Simulation summary

rock-salt InN (Fm-3m) (+1% uniaxial strain along [111], other dimensions held) was studied in LDA (remark: without LO-TO splitting), where its top zone-centre optical mode equals 279 cm⁻¹. Experiment gives InN (F-43m) a highest zone-centre phonon of 457 cm⁻¹ (film, Raman scattering).
TaMn4Ru (F-43m) (-2% biaxial strain in the (111) plane) was studied in r²SCAN (remark: without LO-TO splitting), where its top zone-centre optical mode equals 310 cm⁻¹.
MgThBr6 (C2/m, no. 12) was studied in PET-MAD-S 1.6+D3(BJ) (machine-learned potential) (remark: without LO-TO splitting), where its top zone-centre optical mode equals 248 cm⁻¹.
Within r²SCAN, TiTa2Mo3 (P4/mmm, no. 123) (remark: without LO-TO splitting) is found to have a top zone-centre optical mode of 268 cm⁻¹.